Simulation summary

DFT (r2SCAN) run on NbRuPtIr (space group P4mm, #99) finished: atomic volume = 15.2 Å³ per atom
PET-OMAD-S (machine-learned potential) run on rocksalt PbSe (space group Fm3̄m, #225) finished: atomic volume = 28.4 Å³ per atom [measured: volume = 28.45 Å³/atom (120 K, diffraction)]
DFT (PBEsol) run on BN (space group F-43m), +3% uniaxial strain along [110] finished: atomic volume = 6.0 Å³ per atom [measured: unstrained BN (F-43m): volume = 5.91 Å³/atom (diffraction)]
r²SCAN+D3(BJ) run on cubic K3Bi (space group Fm-3m) finished: atomic volume = 38.2 Å³ per atom [measured: K3Bi (P63/mmc): volume = 45.17 Å³/atom (diffraction)]
DFT (r2SCAN) run on AlB2-type TiB2 (space group P6/mmm), -1% biaxial strain in the (0001) plane finished: atomic volume = 8.4 Å³ per atom [measured: unstrained TiB2 (P6/mmm): volume = 8.55 Å³/atom (diffraction)]
DFT (PBEsol) run on TlBiTe₂ (space group R3̄m, #166) finished: atomic volume = 33.8 Å³ per atom
DFT (PBE) run on fluorite-type AuIn₂ finished: atomic volume = 24.4 Å³ per atom [measured: volume = 22.91 Å³/atom (diffraction)]
DFT (PBE) run on CaGaGeH (space group P3m1, #156) finished: atomic volume = 18.1 Å³ per atom [measured: volume = 17.90 Å³/atom (diffraction)]
PET-OMAD-S (machine-learned potential) run on L12 YIn₃, at 6 GPa finished: atomic volume = 21.9 Å³ per atom [measured: YIn3 (Pm-3m) at ambient pressure: volume = 24.33 Å³/atom (diffraction)]
DFT (PBE) run on NbCo₂Cu (space group P4/mmm, #123) finished: atomic volume = 12.8 Å³ per atom
PET-OMAD-S+D3(BJ) (machine-learned potential) run on CdZnS2 (space group P-4m2), +1.2% biaxial strain in the (001) plane finished: atomic volume = 21.4 Å³ per atom
DFT (PBEsol) run on TiW₂ (space group P3̄m1, #164) finished: atomic volume = 15.6 Å³ per atom